Q: What does r2SCAN give for LaMg2P2 (No. 164) (remark: metallic, and in good metals electrons carry most of the heat)?
A: The Debye sound velocity is 4.00 km s⁻¹, the maximum speed of sound in any direction is 6.54 km s⁻¹, the speed of the slowest acoustic mode in its slowest direction is 3.30 km s⁻¹, the characteristic acoustic impedance of the polycrystalline material is 22.8 MRayl and the amorphous limit of the lattice thermal conductivity at 300 K from the Cahill model is 0.84 W m-1 K-1.

Task: estimate the r2SCAN result for chromatite (calcium chromate).
Answer: Debye sound velocity 3.39 km s⁻¹, maximum speed of sound in any direction 7.82 km s⁻¹, speed of the slowest acoustic mode in its slowest direction 1.49 km s⁻¹, characteristic acoustic impedance of the polycrystalline material 19.6 MRayl and amorphous limit of the lattice thermal conductivity at 300 K from the Cahill model 1.04 W m-1 K-1

Q: What does r2SCAN give for monoclinic double perovskite strontium yttrium niobate?
A: The Debye sound velocity is 4.24 km s⁻¹, the maximum speed of sound in any direction is 7.08 km s⁻¹, the speed of the slowest acoustic mode in its slowest direction is 3.42 km s⁻¹, the characteristic acoustic impedance of the polycrystalline material is 36.6 MRayl and the amorphous limit of the lattice thermal conductivity at 300 K from the Cahill model is 1.14 W m-1 K-1.

Task: estimate the r2SCAN result for Zr3GeO8 (No. 121).
Answer: Debye sound velocity 3.56 km s⁻¹, maximum speed of sound in any direction 8.12 km s⁻¹, speed of the slowest acoustic mode in its slowest direction 2.18 km s⁻¹, characteristic acoustic impedance of the polycrystalline material 42.6 MRayl and amorphous limit of the lattice thermal conductivity at 300 K from the Cahill model 1.23 W m-1 K-1

Task: estimate the r2SCAN result for elpasolite-type K2NaGaF6.
Answer: Debye sound velocity 3.34 km s⁻¹, maximum speed of sound in any direction 5.57 km s⁻¹, speed of the slowest acoustic mode in its slowest direction 2.78 km s⁻¹, characteristic acoustic impedance of the polycrystalline material 17.9 MRayl and amorphous limit of the lattice thermal conductivity at 300 K from the Cahill model 0.97 W m-1 K-1

Q: What does r²SCAN+U give for Cu5O2(AsO4)2 (P-1)?
A: The Debye sound velocity is 3.10 km s⁻¹, the maximum speed of sound in any direction is 7.43 km s⁻¹, the speed of the slowest acoustic mode in its slowest direction is 2.12 km s⁻¹, the characteristic acoustic impedance of the polycrystalline material is 28.4 MRayl and the amorphous limit of the lattice thermal conductivity at 300 K from the Cahill model is 1.06 W m-1 K-1.

Task: estimate the r2SCAN result for Sr2Sn3O8 (No. 12).
Answer: Debye sound velocity 3.18 km s⁻¹, maximum speed of sound in any direction 6.20 km s⁻¹, speed of the slowest acoustic mode in its slowest direction 2.11 km s⁻¹, characteristic acoustic impedance of the polycrystalline material 31.5 MRayl and amorphous limit of the lattice thermal conductivity at 300 K from the Cahill model 0.92 W m-1 K-1

Q: What does r2SCAN give for NaGe2N3 (No. 36)?
A: The Debye sound velocity is 4.69 km s⁻¹, the maximum speed of sound in any direction is 8.01 km s⁻¹, the speed of the slowest acoustic mode in its slowest direction is 3.71 km s⁻¹, the characteristic acoustic impedance of the polycrystalline material is 35.7 MRayl and the amorphous limit of the lattice thermal conductivity at 300 K from the Cahill model is 1.31 W m-1 K-1.

Task: estimate the r2SCAN result for Ga3AlN4 (No. 6).
Answer: Debye sound velocity 5.16 km s⁻¹, maximum speed of sound in any direction 8.61 km s⁻¹, speed of the slowest acoustic mode in its slowest direction 4.33 km s⁻¹, characteristic acoustic impedance of the polycrystalline material 44.2 MRayl and amorphous limit of the lattice thermal conductivity at 300 K from the Cahill model 1.44 W m-1 K-1

Q: What does r2SCAN give for BiCuPdSe3 (P212121)?
A: The Debye sound velocity is 1.73 km s⁻¹, the maximum speed of sound in any direction is 3.40 km s⁻¹, the speed of the slowest acoustic mode in its slowest direction is 1.15 km s⁻¹, the characteristic acoustic impedance of the polycrystalline material is 22.9 MRayl and the amorphous limit of the lattice thermal conductivity at 300 K from the Cahill model is 0.41 W m-1 K-1.

Task: estimate the r2SCAN result for sinhalite (MgAlBO4).
Answer: Debye sound velocity 6.53 km s⁻¹, maximum speed of sound in any direction 11.54 km s⁻¹, speed of the slowest acoustic mode in its slowest direction 5.41 km s⁻¹, characteristic acoustic impedance of the polycrystalline material 34.4 MRayl and amorphous limit of the lattice thermal conductivity at 300 K from the Cahill model 1.77 W m-1 K-1

Q: What does r²SCAN+rVV10 give for AgIn5Se8 (No. 111)?
A: The Debye sound velocity is 1.83 km s⁻¹, the maximum speed of sound in any direction is 3.59 km s⁻¹, the speed of the slowest acoustic mode in its slowest direction is 1.15 km s⁻¹, the characteristic acoustic impedance of the polycrystalline material is 17.3 MRayl and the amorphous limit of the lattice thermal conductivity at 300 K from the Cahill model is 0.38 W m-1 K-1.

Q: What does r²SCAN+rVV10 give for Cs2Zn3SnP4 (No. 8)?
A: The Debye sound velocity is 2.77 km s⁻¹, the maximum speed of sound in any direction is 4.88 km s⁻¹, the speed of the slowest acoustic mode in its slowest direction is 2.04 km s⁻¹, the characteristic acoustic impedance of the polycrystalline material is 20.3 MRayl and the amorphous limit of the lattice thermal conductivity at 300 K from the Cahill model is 0.58 W m-1 K-1.

Task: estimate the r²SCAN+rVV10 result for Sr2TeBr2 (No. 164).
Answer: Debye sound velocity 1.78 km s⁻¹, maximum speed of sound in any direction 3.69 km s⁻¹, speed of the slowest acoustic mode in its slowest direction 0.99 km s⁻¹, characteristic acoustic impedance of the polycrystalline material 14.0 MRayl and amorphous limit of the lattice thermal conductivity at 300 K from the Cahill model 0.33 W m-1 K-1

Task: estimate the r2SCAN result for In4Se3 (tetraindium triselenide) (No. 58).
Answer: Debye sound velocity 1.85 km s⁻¹, maximum speed of sound in any direction 3.35 km s⁻¹, speed of the slowest acoustic mode in its slowest direction 1.24 km s⁻¹, characteristic acoustic impedance of the polycrystalline material 16.9 MRayl and amorphous limit of the lattice thermal conductivity at 300 K from the Cahill model 0.37 W m-1 K-1
As measured, it has a mean speed of sound of 2.01 km/s (ultrasonic pulse-echo).

Task: estimate the r2SCAN result for HfNF (P21/c).
Answer: Debye sound velocity 2.74 km s⁻¹, maximum speed of sound in any direction 6.28 km s⁻¹, speed of the slowest acoustic mode in its slowest direction 1.34 km s⁻¹, characteristic acoustic impedance of the polycrystalline material 47.5 MRayl and amorphous limit of the lattice thermal conductivity at 300 K from the Cahill model 0.94 W m-1 K-1

Task: estimate the r²SCAN+U result for α-quartz beryllium fluoride (No. 152).
Answer: Debye sound velocity 3.50 km s⁻¹, maximum speed of sound in any direction 5.64 km s⁻¹, speed of the slowest acoustic mode in its slowest direction 2.60 km s⁻¹, characteristic acoustic impedance of the polycrystalline material 11.8 MRayl and amorphous limit of the lattice thermal conductivity at 300 K from the Cahill model 1.14 W m-1 K-1

Task: estimate the r2SCAN result for AgCd2AlSe4 (No. 121).
Answer: Debye sound velocity 1.98 km s⁻¹, maximum speed of sound in any direction 4.05 km s⁻¹, speed of the slowest acoustic mode in its slowest direction 1.34 km s⁻¹, characteristic acoustic impedance of the polycrystalline material 20.1 MRayl and amorphous limit of the lattice thermal conductivity at 300 K from the Cahill model 0.44 W m-1 K-1

Q: What does r2SCAN give for Ca5Ta4O15 (No. 165)?
A: The Debye sound velocity is 4.01 km s⁻¹, the maximum speed of sound in any direction is 6.89 km s⁻¹, the speed of the slowest acoustic mode in its slowest direction is 3.38 km s⁻¹, the characteristic acoustic impedance of the polycrystalline material is 41.9 MRayl and the amorphous limit of the lattice thermal conductivity at 300 K from the Cahill model is 1.18 W m-1 K-1.